Computed values

| Formula | Symmetry | Case | Functional | Remark | Result | experiment |
|---|---|---|---|---|---|---|
| NbCoNi | Cmcm | - | SCAN+rVV10 | - | atomic volume 12.6 Å³ per atom | - |
| BiAlBr6 | R-3 | - | DFT-PBEsol | doubtful: two programs disagree under PBEsol | Im(ñ) at 193 nm 0.429 | - |
| HfSn2S6 | P-31m | - | DFT-HSE06 | - | calculated band gap 1.54 eV | - |
| orthorhombic CoPd5 | Cmmm, #65 | at 7.5 GPa | LDA (VWN) | - | magnetic moment per atom 0.61 Bohr magnetons per atom | - |
| rhombohedral ScCr2AlO6 | R3, #146 | +0.8% uniaxial strain along [0001] | CHGNet 0.3.0 (machine-learned potential) | - | E(ε) − E(0) 0.290 meV atom⁻¹; uniaxial stress σ (positive in tension) 1.216 GPa | - |
| monoclinic Y7In2Se3 | C2/m, #12 | +1.5% biaxial strain in the (001) plane | PET-OMAD-S (machine-learned potential) | - | E(ε) − E(0) 2.915 meV atom⁻¹; mean in-plane stress σ_∥ (positive = tensile) 1.155 GPa | - |
| orthorhombic Ni2Cu7 | Immm, #71 | - | DFT-r2SCAN | - | calculated band gap 0.00 eV | - |
| monoclinic TaNb3As4 | P21/m, #11 | at 3 GPa | DFT-PBEsol | - | density of states N(E) averaged over approximately E_F ± 0.4 eV 0.625 states/eV per atom | - |
| CSe2 | Pa-3 | at 6 GPa | vdW-DF2 | - | m_e* 1.70 mₑ | - |
| monoclinic HfSnPt2S8 | P2/m, #10 | - | r2SCANh | - | calculated band gap 1.56 eV | - |
| monoclinic Cu4Rh2NiAl7 | C2/m, #12 | on the lattice of Ru4Rh2NiAl7 | DFT-HSE06 | - | density of states N(E) averaged over approximately E_F ± 0.4 eV 0.235 states/eV per atom | - |
| cubic Ni4SnSiO8 | F-43m, #216 | spins up-up-down-down | PBEsol+SOC | - | magnetic moment per atom 0.00 Bohr magnetons per atom | - |
| monoclinic Cu2ZnSiS3Te | Cm, #8 | Cm order with 50% unlike pairs | B1WC | - | calculated band gap 1.85 eV | - |
| rhombohedral MgHf2C | R3m, #160 | - | WC | - | density of states N(E) averaged over approximately E_F ± 0.2 eV 0.623 states/eV per atom; Fermi-surface average of v_F 3.315 10⁵ m/s | - |
| tetragonal CrPt5 | P4/mmm, #123 | - | DFT-PBEsol | - | magnetic moment per atom 0.07 Bohr magnetons per atom | - |
| triclinic C52H46O4 | P-1, #2 | - | rVV10 | - | atomic volume 9.1 Å³ per atom | volume 9.51 Å³/atom (100 K, diffraction) |
| triclinic cupric tungstate | P-1, #2 | - | DFT-PBEsol | - | atomic volume 11.0 Å³ per atom | volume 11.02 Å³/atom (diffraction) |
| monoclinic Y6As2SbBi3 | C2/m, #12 | at 3 GPa | DFT-r2SCAN | - | density of states N(E) averaged over approximately E_F ± 0.4 eV 0.129 states/eV per atom | - |
| monoclinic Mg2Pb2P3As | C2, #5 | - | DFT-HSE06 | - | calculated direct band gap 0.917 eV; Voigt–Reuss–Hill shear modulus 25.01 GPa; modulus of elasticity (Hill average) 64.90 GPa; Poisson's ratio from the Hill-averaged bulk and shear moduli 0.297; aggregate compressional wave velocity V_P 4.225 km s⁻¹; transverse sound velocity v_t of the polycrystalline aggregate 2.269 km s⁻¹ | - |
| orthorhombic titanium orthosilicate (TiSiO4) | Cmmm, #65 | - | DFT-r2SCAN | - | B_0 269 GPa | - |
| orthorhombic CaN6 | Fddd, #70 | -1.2% biaxial strain in the (100) plane | LMBJ | doubtful | hole conductivity effective mass (directional harmonic mean) 4.073 mₑ | - |
| rhombohedral NiAgAl5 | R3m, #160 | - | DFT-r2SCAN | - | crystal density 4.708 g/cm3; mean nearest-neighbour distance 2.680 Å; lattice constant a 2.814 Å; c lattice constant 46.52 Å; Al-site bond length averaged over the 12 nearest neighbours 2.800 Å | - |
| monoclinic TaPCl | Cm, #8 | - | vdW-DF-C09 | - | atomic volume 18.6 Å³ per atom | - |
| orthorhombic Ti3TaC3 | Cmcm, #63 | +0.8% biaxial strain in the (010) plane | r2SCAN+SOC | - | calculated band gap 0.00 eV | - |
| In3PtAu2 | P4/mmm | on the lattice of Mg3PtAu2 | DFT-PBEsol | - | B_0 222 GPa | - |
| NbRh4Al | F-43m | on the lattice of NbCo4Al | DFT (LDA) | - | density of states N(E) averaged over approximately E_F ± 0.2 eV 0.661 states/eV per atom | - |
| orthorhombic BaCdH4F8 | F222, #22 | - | SevenNet-0+D3(BJ) (machine-learned potential) | - | atomic volume 12.6 Å³ per atom | - |
| tetragonal zirconium(IV) silicate (ZrSiO4) | I41/amd, #141 | -1% biaxial strain in the (110) plane | GLLB-SC | - | calculated band gap 8.20 eV | unstrained ZrSiO4 (I41/amd): band gap 7.1 eV (estimate from synchrotron-excited luminescence spectra) |
| tetragonal Ni3Pt4Cu | P4/mmm, #123 | +1% uniaxial strain along [001] | DFT (LDA) | - | magnetic moment per atom 0.33 Bohr magnetons per atom | - |
| Hf3Ta3In2 | I4mm | - | DFT-r2SCAN | - | atomic volume 20.2 Å³ per atom | - |
| beta-acetonitrile (C2H3N) | Cmc21 | at 4 GPa | rVV10 | doubtful | hole conductivity effective mass (directional harmonic mean) 1.320 mₑ | - |
| MgGeAs2 | I-42d | +1.2% biaxial strain in the (100) plane | DFT-HSE06 | - | c lattice constant 11.24 Å; crystal density 4.113 g/cm3; mean nearest-neighbour distance 2.488 Å; shortest Mg–neighbor distance in the first coordination shell 2.622 Å; maximum first-shell bond length around magnesium 2.625 Å; (100) out-of-plane strain -1.207 % | - |